{"formula": "tetragonal PbZr2SiO8", "sg": "I-4, no. 82", "xc": "HSE", "theoretical band gap [eV]": 3.48}
{"formula": "trigonal InSc2N3", "sg": "P-3m1, no. 164", "xc": "HSE", "theoretical smallest direct gap [eV]": 3.362}
{"formula": "orthorhombic SnGeO4", "sg": "Cmmm, no. 65", "case": "+3% axial strain in the [001] direction", "xc": "DFT-LDA", "theoretical band gap [eV]": 0.72}
{"formula": "MnRh2Ti", "sg": "Fm-3m", "xc": "WC", "net magnetization [μB/atom]": 1.20}
{"formula": "Ge2S3Te", "sg": "R-3m", "xc": "GGA-PBE", "formation energy from the elements [eV/atom]": -0.19}
{"formula": "rhombohedral Al3GaInAs5", "sg": "R3m, no. 160", "case": "biaxially strained by -0.75% in the (0001) plane", "xc": "GFN1-xTB (tight binding)", "strain energy [meV per atom]": 0.959, "half-trace of the in-plane stress tensor (compression negative) [GPa]": -0.897}
{"formula": "trigonal ZrSn2Se3Te3", "sg": "P3m1, no. 156", "xc": "optB88-vdW", "volume [Å^3/atom]": 29.5}
{"formula": "HfZrTi2O8", "sg": "Pm", "case": "+3% uniaxial strain along [010]", "xc": "GGA-PBEsol", "volume [Å^3/atom]": 10.8}
{"formula": "cubic Zn4TeSe3", "sg": "P-43m, no. 215", "xc": "r2SCAN+D3(BJ)", "average electron effective mass [m_0]": 0.13}
{"formula": "HfSiO4", "sg": "P-4m2", "xc": "vdW-DF-C09", "theoretical smallest direct gap [eV]": 2.408}
{"formula": "B2 PdAl", "sg": "Pm-3m", "xc": "GGA-PBE", "a-axis lattice constant [angstrom]": 3.076, "density [g/cc]": 7.608, "avg. NN distance rNN [angstrom]": 2.664, "distance from aluminum to the closest atom in its first coordination shell [angstrom]": 2.664, "maximum first-shell Al–neighbour separation r_max [angstrom]": 2.664, "lab value": "a = 3.046 Å (CsCl type (B2), high-temperature form, X-ray diffraction), density 7.812 g/cm³ (cubic, phase stable above 1128 K, X-ray)"}
{"formula": "hexagonal Ni2In", "sg": "P63/mmc", "case": "at 6 GPa", "xc": "GGA-PBE", "a-axis lattice constant [angstrom]": 4.257, "c [angstrom]": 5.172, "density [g/cc]": 9.499, "avg. NN distance rNN [angstrom]": 2.501, "distance from indium to the closest atom in its first coordination shell [angstrom]": 2.458, "maximum first-shell In–neighbour separation r_max [angstrom]": 2.777, "lab value": "Ni2In (NiAs type, P63/mmc) at ambient pressure: a = 4.18, c = 5.15 Å (composition may deviate from nominal)"}
{"formula": "CdCl2-type cobalt dichloride", "case": "-1.6% axial strain in the [11-20] direction", "xc": "r2SCAN+rVV10", "net magnetization [μB/atom]": 1.00}
{"formula": "triclinic Al2InSb3", "sg": "P1, no. 1", "case": "+4.5% [001] uniaxial strain, lateral dimensions fixed", "xc": "r2SCAN0", "theoretical band gap [eV]": 1.98}
{"formula": "rhombohedral Ta2HfTi2Si5", "sg": "R3m, no. 160", "xc": "PET-OMAD-S (machine-learned potential)", "remark": "without LO-TO splitting", "highest-frequency Γ mode without LO–TO splitting [1/cm]": 400}
{"formula": "tetragonal LiSbSe2", "sg": "I41/amd, no. 141", "xc": "PET-OMat-S+D3(BJ) (machine-learned potential)", "formation energy from the elements [eV/atom]": -0.67}
{"formula": "cubic TaBaO3", "sg": "Pm-3m, no. 221", "xc": "LDA+SOC", "density of electronic states g(E) within roughly 0.2 eV on either side of the Fermi level [states/eV per atom]": 0.233}
{"formula": "RuCuAl4", "sg": "Cmmm", "xc": "GGA-PBEsol", "remark": "without LO-TO splitting", "highest-frequency Γ mode without LO–TO splitting [1/cm]": 426}
{"formula": "orthorhombic TiHfSi2", "sg": "Pmm2, no. 25", "xc": "r²SCAN", "density of electronic states g(E) within roughly 0.4 eV on either side of the Fermi level [states/eV per atom]": 0.426}
{"formula": "SnSi5C6", "sg": "P3m1", "case": "+2.25% biaxial strain in the (0001) plane", "xc": "PBE+D3", "theoretical smallest direct gap [eV]": 2.530}
{"formula": "cubic perovskite lanthanum aluminum oxide", "case": "+2.4% equibiaxial strain in (001), other strain components zero", "xc": "PW91", "theoretical smallest direct gap [eV]": 3.455, "lab value": "unstrained LaAlO3 (rhombohedral perovskite, R-3c): band gap 5.5 eV (single crystal, 300 K, VUV optical absorption)"}
{"formula": "orthorhombic Zr2YNaO6", "sg": "Amm2, no. 38", "case": "at 1.5 GPa", "xc": "r2SCAN+D3(BJ)", "volume [Å^3/atom]": 13.7}
{"formula": "hexagonal TaP (tantalum monophosphide)", "sg": "P63/mmc, no. 194", "case": "at 5 GPa", "xc": "GGA-PBEsol", "volume [Å^3/atom]": 15.1}
{"formula": "Mg14SiAs", "sg": "Amm2", "xc": "GGA-PBE", "density [g/cc]": 2.115, "avg. NN distance rNN [angstrom]": 3.013, "a-axis lattice constant [angstrom]": 10.04, "lattice parameter b [angstrom]": 6.393, "c [angstrom]": 10.84, "avg. NN distance at the As site (12 neighbors) [angstrom]": 3.091}
{"formula": "t-zirconium oxide", "case": "biaxially strained by +3.6% in the (001) plane", "xc": "rigid-ion Morse (force field)", "remark": "doubtful", "lowest optical phonon frequency at Γ (imaginary shown as negative) [1/cm]": 350.6}
{"formula": "VWCN", "sg": "Pmm2", "xc": "SevenNet-l3i5 (machine-learned potential)", "lowest optical phonon frequency at Γ (imaginary shown as negative) [1/cm]": 143.3}
{"formula": "AlCl3", "sg": "C2/m", "case": "+0.5% uniaxial strain along [010]", "xc": "PBE+D3(BJ)", "volume [Å^3/atom]": 22.4, "lab value": "unstrained AlCl3 (C2/m): volume 22.09 Å³/atom (diffraction)"}
{"formula": "MgScGaO4", "sg": "R3m", "xc": "GGA-PBE", "volume [Å^3/atom]": 11.6}
{"formula": "HgZn3Se4", "sg": "P3m1", "xc": "PET-OMAD-S (machine-learned potential)", "polycrystalline shear modulus in the Voigt-Reuss-Hill approximation [GPa]": 22.65, "polycrystalline Young's modulus (Hill) [GPa]": 60.04, "elastic stiffness constant C11 [GPa]": 85.43, "elastic stiffness constant C12 [GPa]": 43.74, "elastic stiffness constant C13 [GPa]": 36.26, "elastic stiffness constant C33 [GPa]": 113.9}
{"formula": "monoclinic CaBrCl (calcium bromide chloride)", "sg": "P2/m, no. 10", "case": "biaxially strained by -1.2% in the (001) plane", "xc": "PBE+D3(BJ)", "volume [Å^3/atom]": 29.4}
{"formula": "monoclinic TiLa2CaO6", "sg": "P21/c, no. 14", "case": "+0.75% axial strain in the [010] direction", "xc": "GGA-PBEsol", "a-axis lattice constant [angstrom]": 5.620, "lattice parameter b [angstrom]": 5.897, "c [angstrom]": 9.828, "density [g/cc]": 5.732, "avg. NN distance rNN [angstrom]": 2.081, "distance from lanthanum to the closest atom in its first coordination shell [angstrom]": 2.358}
{"formula": "tetragonal Sn2PbBaSe6", "sg": "P4/mmm, no. 123", "xc": "PET-OMat-S (machine-learned potential)", "volume [Å^3/atom]": 30.2}